Calculated properties

Calculations on BiLi2F5 [I4/m, tetragonal] with DFT (LDA) (remark: doubtful: the cell may not be fully relaxed) yield a computed direct band gap of 3.946 eV. Calculations on wurtzite gallium mononitride (on the lattice of AlN) with revPBE yield a computed direct band gap of 2.446 eV. As measured, unstrained GaN (wurtzite, P63mc) has a band gap of 3.44 eV (300 K). Calculations on zirconium oxide sulfide [P-4m2, tetragonal] (at 5 GPa) with GW (G₀W₀@PBE) yield a computed direct band gap of 2.118 eV. Calculations on beta-tridymite silicon(IV) oxide (-0.8% biaxial strain in the (10-10) plane) with GLLB-SC yield a computed direct band gap of 10.20 eV. Measurements on unstrained SiO2 (P42/mnm) find an optical gap of 8.75 eV (single crystal, 290 K, optical absorption threshold).